Simulation summary

PET-MAD-S 1.6 (machine-learned potential) predicts that In2MgAs2 in R-3m has a volume per atom of 24.8 Å3/atom.
Measurements on Pb3La (Pm-3m) find a volume of 30.16 Å³/atom (diffraction). PBE gives Pb3La in Pm-3m a volume per atom of 30.8 Å3/atom.
GFN1-xTB (tight binding) predicts that AlGaIn2N4 in Pm has a volume per atom of 14.7 Å3/atom.
In the lab, MnPt3 (Pm-3m) shows a volume of 14.83 Å³/atom (diffraction). PBE predicts that L12 MnPt3 in Pm-3m has a volume per atom of 15.1 Å3/atom.